First-principles data

[PBE0@PBE] HfSnO4 [Cmmm]: calculated band gap = 4.6 eV
[LDA] ordered SnS₀.₆Se₁.₄ [P3m1, No. 156]: calculated band gap = 0.5 eV
[HSE06] CdI2-type tin diselenide, pressurized to 3 GPa: calculated band gap = 0.9 eV; vs observed: SnSe2 (P-3m1): band gap 1.03 eV (n-type)
[PBE] HfAl₂BaO₆ [R32, No. 155]: calculated band gap = 3.1 eV
[HSE06@PBE] alpha-quartz SiO2 [P3221], at 3 GPa: calculated band gap = 8.1 eV; vs observed: SiO2 (quartz, P3121) at ambient pressure: band gap 9.0 eV (approximate)
[PBE+D3] ZnBaAsF [P4/nmm, No. 129]: calculated band gap = 0.3 eV
[PBE0@PBE] fluorite strontium chloride, in the unit cell of BaCl₂: calculated band gap = 6.9 eV; vs observed: unstrained SrCl2 (Fm-3m): band gap 7.5 eV (Cl K and L2)
[PBEsol] GaIn₂N₃ [Cc, No. 9] (remark: doubtful: the gap is so narrow that the bands may be crossed or inverted): calculated band gap = 0.1 eV
[r2SCAN] ordered Hf₀.₅Zr₀.₅O₂ [P4̄m2, No. 115], biaxially strained by +1% in the (110) plane: calculated band gap = 4.8 eV
[r2SCAN] Ge₃S₂Se [P2/m, No. 10]: calculated band gap = 0.0 eV
[rev-vdW-DF2] NbMoSe2Te2 [P-6m2]: calculated band gap = 0.0 eV
[HSE06@PBE] antifluorite sodium oxide, biaxially strained by +0.8% in the (110) plane: calculated band gap = 3.4 eV